DFT results

(01-12) MoMg3O6 surface [R-3, No. 148] by r2SCAN+rVV10 -> γ_surf 1.28 J m⁻²
(001) V5Se2 surface [I4/mmm, No. 139] by r2SCAN+rVV10 -> γ_surf 0.25 J m⁻²
(110) ordered Mg0.75Zn0.25Te surface [P-43m, No. 215], atoms: as cut, against: ZnTe by r2SCAN+rVV10 (remark: from the mean of two faces 0.4 eV apart) -> semilocal ionization energy 5.23 eV, semi-local DFT electron affinity (EA) 2.83 eV
InZnAsTe [Pmn2_1, No. 31] by r2SCAN meta-GGA -> V/N 28.5 Å³/atom
Be2CaN2 [I4/mcm, No. 140] by HSE06 hybrid DFT -> calculated smallest direct gap 3.79 eV
Ta4SiC2 [Cmcm, No. 63] by r2SCAN meta-GGA -> E_form -0.63 eV atom⁻¹
CuAu-ordered GaAs0.5P0.5 [P-4m2, No. 115], gap: HSE06, wavelength: 589, thickness: 500 by an independent-particle absorption spectrum (r2SCAN, shifted to HSE06's gap) -> calculated offset of the absorption edge above Eg 0.14 eV, real refractive index (589 nm) 3.54, Δn at 589 nm 0.014
SnHgAg2Se3S [Cm, No. 8] by HSE06+D3 -> magnetic moment per atom 0.00 μB/atom
(211) NbTi2Ge2 surface [P4/mbm, No. 127] by the study of adsorption in HSE06+D4 (starting from r2SCAN's structures) -> O adsorption energy (HSE06+D4) -3.02 eV
ordered CdSe0.8S0.2 [R3m, No. 160] by r2SCAN meta-GGA -> Eb (hydrogenic donor) 15.3 meV, orbit radius of a donor electron in the hydrogenic model 47.2 angstrom, ε_static (point-charge screening) 9.9
(001) ZnFe3B2 surface [C2/m, No. 12] by RPBE -> Ead of O using RPBE -0.534 eV
beta-TeO2 [Pbca, No. 61] by HSE06+D3 -> calculated smallest direct gap 3.34 eV, calculated electronic band gap Eg with SOC included 3.26 eV, density ρ 5.89 g/cc, energy above the convex hull of competing phases -62 meV per atom [lab value: optical gap = 3.7 eV (optical absorption), density = 5.91 g/cm³ (tellurite)]
α-AgVO3 [C2/c] by r2SCAN meta-GGA -> electronic part of the relative permittivity at the r²SCAN level 4.97
(001) Pt7ScCa2As3 surface [I-4m2, No. 119] by RPBE (remark: on the Ca side of (001), next to Ca) -> RPBE activation energy for O2* dissociation 0.38 eV
Be2SrN2 [I4/mcm, No. 140] by QSGW with the vertex -> bandgap Eg (QSGW + vertex) 4.05 eV, lowest direct QP bandgap (QSGW incl. vertex correction) 4.21 eV
CoCu2LaBa2O7 [Ima2, No. 46] by r2SCAN meta-GGA -> E_form -2.14 eV atom⁻¹
Cu2SrGeS4 [P3_221, No. 154] by r2SCAN meta-GGA -> electronic part of the relative permittivity at the r²SCAN level 6.95
Ni2SbTe [P-6m2, No. 187] by r2SCAN meta-GGA -> shear modulus 47 GPa, E-modulus 124 GPa
UNi2Ge2 [I4/mmm] by r2SCAN meta-GGA -> magnetic moment per atom 0.00 μB/atom
Mn2Gd2BaO7 [P4_2/mnm, No. 136] by r2SCAN meta-GGA -> shear modulus 75 GPa, E-modulus 193 GPa
CdGaSbS [R3m] by r2SCAN meta-GGA -> magnetic moment per atom 0.00 μB/atom
(11-21) InPtLa surface [P-62m, No. 189], same facet, different termination by r2SCAN meta-GGA -> γ_surf 1.06 J m⁻²
ordered Mg0.5Hg0.5O [R-3m, No. 166] by r2SCAN meta-GGA -> magnetic moment per atom 0.00 μB/atom
(021) Pt3MgO6 surface [Cmmm, No. 65] by r2SCAN meta-GGA -> γ_surf 1.36 J m⁻²